Computed values

compound, symmetry, case, method, remark, result, measured
AlBP₂, "I4̄2d, tetragonal", -, r²SCAN+rVV10, -, calculated Eg 1.08 eV, -
ScCrTeO₆, "P3̄1c, trigonal", -, r²SCAN+U, -, B0 179 GPa, -
AgGe₂P₃(0 0 1) surface, "Cmc2₁, orthorhombic", -, r²SCAN+rVV10, may be polar, surface formation energy 0.73 J/m², -
CoNiPt(0001) surface, "P3₁12, trigonal", -, DFT (r2SCAN), -, surface formation energy 1.91 J/m², -
Ni₂Pd₃, "C2/m, monoclinic", element: Ni, DFT (r2SCAN), -, average Ni 2p3/2 screening shift -1.13 eV, -
AlBAs₂, "I4̄2d, tetragonal", -, hybrid DFT (HSE06), -, calculated Eg 1.46 eV, -
TeSe2O6, Pa-3, (111) surface, r²SCAN+rVV10, -, ionisation energy 5.44 eV, -
CsRbZrTe₃, "P2₁/c, monoclinic", -, Slack's formula on r²SCAN's elastic constants, -, lattice thermal conductivity estimated with the Slack equation at 300 K 0.1 W/m·K, -
LaO(O₂), "Cmcm, orthorhombic", -, r²SCAN+rVV10, -, largest site-resolved magnetic moment 0.33 μB; μ0M 0.00 T; magnetic energy difference ΔE = E_other − EFM (lowest-energy other order) -1 meV per magnetic atom, -
TaOsAs(1 0 1) surface, "Pnma, orthorhombic", -, r²SCAN+rVV10, -, work function Φ 4.32 eV, -
Cu₂Be₁₁Te₁₂, "P3m1, trigonal", -, DFT (r2SCAN), -, net spin moment 0.00 μB per atom, -
ErZrRuIr, "F4̄3m, cubic", -, hybrid DFT (HSE06), 4f levels left out, calculated Eg 0.00 eV, -
ordered In₀.₂₅Al₀.₇₅As(1 0 3) surface, "I4̄2m, tetragonal", -, r²SCAN+rVV10, -, surface formation energy 1.07 J/m², -
AgCdTiNbO₆(011̄5) surface, "R3, rhombohedral", -, DFT (r2SCAN), may be polar, surface formation energy 1.38 J/m², -
Be₂AlVO₆, "P1̄, triclinic", -, DFT (r2SCAN), -, volumetric mass density 3.78 g/cm³; energy relative to the most stable decomposition products 96 meV atom⁻¹; E_coh per atom 6.10 eV atom⁻¹, -
Sr₂Y₄Cu₂Fe₂O₁₃, "C2/c, monoclinic", -, r²SCAN+U, -, formation energy per atom -2.81 eV atom⁻¹, -
Ti₃Nb₂C₃N₂, "R3̄m, rhombohedral", -, PBEsol with the coupling to phonons, -, electronic heat capacity coefficient γel 14.02 mJ/(mol K²), -
Ti₂V₃O₁₀, "Pmn2₁, orthorhombic", -, r²SCAN+U, -, volumetric mass density 4.47 g/cm³; energy relative to the most stable decomposition products 19 meV atom⁻¹, -
CaNi₂As₂, "I4/mmm, tetragonal", -, DFT (r2SCAN), -, phonon-limited resistivity at 300 K along the most conductive direction (r2SCAN) 17.42 μΩ·cm; maximum-to-minimum directional resistivity ratio from the r²SCAN functional 1.89; phonon-limited resistivity at 77 K from the Ziman formula (r2SCAN) 5.00 μΩ·cm; phonon-limited (1/ρ)(dρ/dT) at T = 300 K from r2SCAN 0.350 % per K; r2SCAN Drude scattering time τ at 300 K 8.2 fs; ħω_p (r²SCAN) 4.85 eV, "plasma energy = 4.34 eV (single crystal, in the basal plane, 300 K, ab-plane reflectance)"
Sc4TaN5, I4/m, -, DFT (r2SCAN), -, B0 242 GPa, -
Zr₄AlC₃, "P6₃/mmc, hexagonal", -, "r²SCAN+rVV10, from the optical spectrum", -, conduction-electron plasma energy 3.10 eV, -
Ge₃P₅, "C2/m, monoclinic", temperature: 300, DFT (r2SCAN), -, phonon thermal conductivity along the c axis at 300 K from r2SCAN Boltzmann transport calculations 3.33 W/m·K, -
LiMg₄Cd₄, "P3̄m1, trigonal", -, DFT (r2SCAN), -, volumetric mass density 4.96 g/cm³; E_coh per atom 1.53 eV atom⁻¹; density of states at the Fermi energy 0.282 per eV per atom, -
TiPt₅Cd₂, "P4/mmm, tetragonal", -, DFT (r2SCAN), -, volumetric mass density 16.18 g/cm³; energy relative to the most stable decomposition products 15 meV atom⁻¹; E_coh per atom 5.03 eV atom⁻¹; density of states at the Fermi energy 0.27 per eV per atom, -